Calculated properties

Formula	Symmetry	System	Method	V/N [Å^3/atom]	experimental value
FeSi-type RuSi	P213	-	DFT (PBEsol)	12.9	-
Pd₂CaAs₂	I4/mmm, tetragonal	-	MACE-MPA-0 (machine-learned potential)	19.4	-
δ-TiH₂	Fm3̄m, cubic	-	DFT (PBE)	7.2	volume = 7.25 Å³/atom (diffraction)
L21 InPd₂Y	-	-	PET-OMAD-S (machine-learned potential)	18.7	-
Ti3CN2	P-3m1	-	DFT (PBEsol)	9.5	-
ordered In₀.₅Al₀.₅N	R3̄m, rhombohedral	+2% biaxial strain in the (0001) plane	PET-OMat-S (machine-learned potential)	11.1	-
B₄PAsSb₂	I4̄2m, tetragonal	-	MS2	15.0	-
zircon-type ScPO₄	I4₁/amd, tetragonal	-	PET-OMAD-S (machine-learned potential)	10.5	volume = 10.43 Å³/atom (diffraction)
W	Im-3m	-2% biaxial strain in the (111) plane	DFT (PBEsol)	15.4	unstrained W (Im-3m): volume = 15.85 Å³/atom (diffraction)
ordered PtGe₀.₅Si₀.₅	P4mm, tetragonal	-	DFT (PBEsol)	15.0	-
magnesite (MgCO₃)	R3̄c, rhombohedral	-	DFT (PBE)	9.9	volume = 9.29 Å³/atom (diffraction)
AlB2-type TiB2	P6/mmm	+2.4% uniaxial strain along [1-100]	PET-MAD-S 1.6 (machine-learned potential)	8.7	unstrained TiB2 (P6/mmm): volume = 8.55 Å³/atom (diffraction)